Zr3Ge3N8 (space group C2), +1% (100) biaxial strain / DFT-r2SCAN / average electron effective mass: 0.68 mₑ
SiGe (space group Pmm2) / PET-OMat-S (machine-learned potential) (remark: without LO-TO splitting) / highest-frequency Γ mode without LO–TO splitting: 458 1/cm [expt.: Si0.5Ge0.5 (diamond-type random alloy, Fd-3m): highest zone-centre phonon 490 cm⁻¹ (film, 300 K, Raman scattering)]
ordered MoSe0.25Te1.75 (space group P3m1) / HSE06@PBE / calculated band-gap energy: 0.93 eV
body-centered cubic molybdenum / DFT (LDA) / volume per atom: 15.1 A^3/atom [expt.: volume 15.59 Å³/atom (diffraction)]
In4Sb3I3 (space group P2/m), -2.25% (001) biaxial strain / DFT-r2SCAN / electronic DOS g(E_F): 0.278 states/eV per atom
HgCoOSe (space group P3m1) / DFT-PBEsol (remark: not the ground state; doubtful) / D_calc: 8.692 g cm⁻³
Li2SrGa2 (space group I4/mmm) / PET-OMat-S (machine-learned potential) / elastic tensor component C44: 12.44 GPa
kesterite-type MgCu2SnS4, +1.5% strain applied along the [001] axis / GLLB-SC / average electron effective mass: 0.19 mₑ
AlCo2Ni (space group P21/m) / vdW-DF / density of states N(E) averaged over approximately E_F ± 0.2 eV: 0.881 states/eV per atom / spin polarisation in the vicinity of the Fermi level: -37.43 % / largest atomic spin magnetic moment: 1.280 μ_B
Na (space group Im-3m) / PBEsol+D3(BJ) / volume per atom: 32.7 A^3/atom [expt.: volume 39.49 Å³/atom (293 K, diffraction)]
TiGeO4 (space group Cmmm), +0.5% (010) biaxial strain / GW (G0W0 from PBE) / calculated lowest direct band-gap energy E_dir: 2.832 eV
ScOs2 (space group P63/mmc), +1.5% uniaxial strain along [1-100], other dimensions held / DFT-r2SCAN (remark: doubtful: the k-mesh, or the interpolation on it, may be too coarse) / strain energy per atom: 4.055 meV atom⁻¹ / uniaxial stress σ (positive in tension): 4.918 GPa
erbium niobate (ErNbO4) (space group I-4m2), -1% (001) biaxial strain / SevenNet-l3i5 (machine-learned potential) / volume per atom: 14.8 A^3/atom
Ta2TiC3 (space group P-3m1), -2.4% strain applied along the [0001] axis / CHGNet 0.3.0 (machine-learned potential) / strain energy per atom: 3.759 meV atom⁻¹ / uniaxial stress σ (positive in tension): -4.575 GPa
ordered MgMn2S2.5Se0.5 (space group P3m1) / revPBE / net magnetic moment μ: 1.67 μ_B/atom
macedonite (lead titanate) / PBE+U / volume per atom: 13.9 A^3/atom [expt.: volume 12.67 Å³/atom (158 K, diffraction)]
t-selenium, -1% strain applied along the [0001] axis / optB88-vdW / volume per atom: 26.3 A^3/atom [expt.: unstrained Se (P3221): volume 27.10 Å³/atom (diffraction)]
LiMgAs (space group F-43m), +1.5% strain applied along the [001] axis / DFT-PBE / min. optical phonon freq. at Γ (imag. as negative): 236.2 1/cm / average ε_∞: 7.984 / directionally averaged long-wavelength refractive index: 2.826
OsFe3B4 (space group Pm), -1% biaxial strain in the (001) plane / DFT-PBE / net magnetic moment μ: 0.54 μ_B/atom
TaW2MoN4 (space group P3m1) / PW91 / density of states N(E) averaged over approximately E_F ± 0.2 eV: 0.706 states/eV per atom
Pb2SnNb3O9 (space group P-3m1), +2% axial strain along [11-20] at fixed cross-section / DFT-PBEsol / mean NN distance: 2.188 Å / minimum first-shell distance around O: 2.016 Å / longest O–neighbour distance in the first coordination sphere: 2.038 Å
Al3As2Sb (space group Imm2) / DFT-PBE / unit cell dimension a: 4.172 Å / length of lattice vector b: 12.51 Å / lattice parameter c: 5.891 Å / D_calc: 3.808 g cm⁻³ / mean NN distance: 2.515 Å / minimum first-shell distance around As: 2.487 Å
YScAl2O6 (space group P-3m1) / HSEsol / calculated band-gap energy: 5.55 eV
ordered Zn0.5Cd0.5In2Se4 (space group C2), +1% strain applied along the [001] axis / DFT (LDA) / average electron effective mass: 0.10 mₑ
CuNi2O4 (space group Fd-3m) / PW91 (remark: doubtful) / density of states N(E) averaged over approximately E_F ± 0.4 eV: 0.552 states/eV per atom
ordered Ca0.5Sr0.5SnO3 (space group P4/mmm), 3 GPa / PET-OMat-S (machine-learned potential) / volume per atom: 13.4 A^3/atom
ordered W0.5Mo0.5S2, two-dimensional structure, both in-plane lattice constants changed by -1% / PBE0@PBE / EA: 3.29 eV
Al4PN2Sb (space group Pmm2) / DFT-HSE06 / calculated band-gap energy: 0.00 eV
BaAl2ZrO6 (space group Imm2) / DFT-r2SCAN (remark: doubtful: it includes the strain energy of another functional's geometry) / E_form: -3.23 eV per atom
TaWCN (space group R3m), +3% strain applied along the [0001] axis / DFT-PBEsol / calculated band-gap energy: 0.00 eV
ordered AlIn0.5Ga0.5O3 (space group P-6m2), at the lattice parameters of Sc2InGaO6 / DFT-PBEsol / mean NN distance: 2.037 Å / mean distance between the aluminum site and the 6 closest atoms: 2.144 Å
GaAl2As3 (space group P3m1), +1% (0001) biaxial strain / DFT-PBEsol / calculated lowest direct band-gap energy E_dir: 0.872 eV